rutile NiF2 (space group P42/mnm), -1.2% biaxial strain in the (001) plane by PBE+U -> net magnetic moment 0.0 μB/atom
stannite-type Cu2MnSnSe4 by LDA -> net magnetic moment 0.6 μB/atom
La2MoFeGe2 (space group P-4m2), on the lattice of La2MoFeSi2 by PBE -> net magnetic moment 0.3 μB/atom
FeGeSi (space group Ima2), spins alternating (110) planes by PBEsol -> net magnetic moment 0.0 μB/atom
MnFeAl2 (space group P4/mmm), -0.5% uniaxial strain along [100] by PBEsol -> net magnetic moment 0.6 μB/atom; vs experimental value: unstrained MnFeAl2 (alloy, Pm-3m): saturation moment per atom = 0.4725 μB (5 K, vibrating sample magnetometry)
cubic K2ReBr6 (space group Fm-3m), +2% biaxial strain in the (111) plane, other dimensions held by PBE (remark: not the ground state) -> net magnetic moment 0.3 μB/atom
SrBaRhO4 (space group I4mm), +2.4% biaxial strain in the (001) plane by revPBE (remark: doubtful) -> net magnetic moment 0.1 μB/atom
CrSe2 (space group P-3m1), +3% uniaxial strain along [11-20] by PBEsol -> net magnetic moment 0.7 μB/atom
WMo2ReS8 (space group P3m1) by PBE+D3(BJ) -> net magnetic moment 0.0 μB/atom
MnFePt6 (space group P4/mmm) by PBE -> net magnetic moment 1.1 μB/atom
Y3FeIr5 (space group R-3) by PBE -> net magnetic moment 0.0 μB/atom
PdNi (space group R-3m), -1.5% uniaxial strain along [11-20] by revPBE -> net magnetic moment 0.5 μB/atom
Ti3ReS4Se4 (space group P-6m2), on the lattice of Mo3ReS4Se4 by LDA -> net magnetic moment 0.0 μB/atom
ε-Fe3N, +2% biaxial strain in the (11-20) plane, other dimensions held by PBEsol -> net magnetic moment 1.5 μB/atom; vs experimental value: unstrained Fe3N (P6322): saturation moment per atom = 1.51 μB (average per Fe atom)
EuPdZn (space group Pnma) by PBE+U -> net magnetic moment 2.4 μB/atom
YErV2O8 (space group I-4) by PBEsol -> net magnetic moment 0.2 μB/atom
L10 NiFe, started as Cmmm by PBE -> net magnetic moment 1.6 μB/atom; vs experimental value: Fe0.5Ni0.5 (alloy, Fm-3m): saturation moment per atom = 1.65 μB (magnetisation)
MgCuO2 (space group Pm) by TPSS -> net magnetic moment 0.2 μB/atom
Co (space group Fm-3m) by RPBE -> net magnetic moment 1.7 μB/atom; vs experimental value: saturation moment per atom = 1.7 μB (fcc, bulk phase value)
La2ScRuO6 (space group P4/mmm) by PBE -> net magnetic moment 0.1 μB/atom
MnFeCoPd (space group Amm2), +3% biaxial strain in the (001) plane by PBEsol -> net magnetic moment 2.2 μB/atom
VOCl, nanosheet, +2% biaxial strain in its plane by vdW-DF-C09 -> net magnetic moment 0.7 μB/atom
K3CrF7 (space group P4/mbm), spins ferromagnetic by vdW-DF2 -> net magnetic moment 0.2 μB/atom
BaSrRu2O6 (space group Imm2), at 10 GPa by rev-vdW-DF2 -> net magnetic moment 0.3 μB/atom